DFT results

Formula  Space group  Theory  Formation energy per atom [eV/atom]  experiment
Cu2Cr3SbS8  R-3m  DFT-r2SCAN  -0.8  -
VF2  #18  r2SCAN+U  -3.0  -
LuPdZn2  #225  DFT-r2SCAN  -0.5  -
YOF  #164  HSE06+D3  -4.1  YOF (R-3m): formation enthalpy = -1235 kJ/mol (powder, 298 K, oxide melt drop solution calorimetry)
H2SiO2  #178  DFT-r2SCAN  -1.8  -
Na2SO4  Cmcm  DFT-PBE  -1.8  formation enthalpy = -330.9 kcal/mol (III, 298 K)
CaCdSn  #189  DFT-PBE  -0.5  -
Nb2MoB2  P4/mbm  DFT-PBE  -0.7  -